Calculated properties

formula  symmetry  method  remark  cell volume per atom [Å³/atom]  expt.
HfZr5Sn2Ge  Amm2  DFT (PBEsol)  -  21.3  -
InAlSe3  R3m  PET-OMAD-S+D3(BJ) (machine-learned potential)  -  23.8  -
Ir4P5N3  P1  SevenNet-l3i5 (machine-learned potential)  -  13.3  -
Y3Au5  P-62m  OFR2  -  21.5  -
FePt3Ga  C2/c  r2SCAN meta-GGA  -  14.6  -
CaPtSi  P213  r2SCAN meta-GGA  -  21.3  -
VRu5  P1  r2SCAN meta-GGA  -  13.5  -
Se  Pm-3m  HSE06 hybrid DFT  -  21.7  Se (P21/c): volume 28.47 Å³/atom (173 K, diffraction)
Rb2TeCl4Br2  I4/mmm  DFT (PBEsol)  -  31.3  -
AlB3P2As2  P3m1  MACE-MPA-0 (machine-learned potential)  doubtful: it relaxed to a cell whose proportions differ from the given one's by over 8%  14.5  -
α-Ga2O3  R-3c  SevenNet-l3i5+D3(BJ) (machine-learned potential)  -  9.9  Ga2O3 (C2/m): volume 10.44 Å³/atom (273 K, diffraction)
Nb  Fd-3m  DFT (PBEsol)  -  18.3  Nb (Im-3m): volume 17.98 Å³/atom (diffraction)
MgAgInSe3  Cm  N12  -  27.0  -
PtPdNi2Si3Ge  Pm  r2SCAN meta-GGA  -  13.8  -
Pd3PtCd2  P4/mmm  r2SCAN+SOC  -  16.2  -
Mo3MnRu2  P4/mmm  MACE-MPA-0 (machine-learned potential)  -  14.3  -
Mn5ZnGa4  P4/mmm  DFT (PBEsol)  -  12.7  -
ScGa2CrO6  R3  r2SCAN meta-GGA  -  10.2  -
ordered Cd0.6Hg0.4Te  Imm2  DFT (PBEsol)  -  34.3  -
Hf2TaNbO8  Cmm2  DFT (PBEsol)  -  12.1  -
MgCdSeTe  R3m  r2SCAN meta-GGA  -  30.8  -
ordered In0.8Ga0.2As  I-4m2  MACE-MPA-0 (machine-learned potential)  -  28.5  -
Zr2Ag3  I4/mmm  EAM (force field)  doubtful: it relaxed to a cell whose proportions differ from the given one's by over 8%  19.8  -
CsAuF6  R-3m  PBEsol+D3  -  17.3  -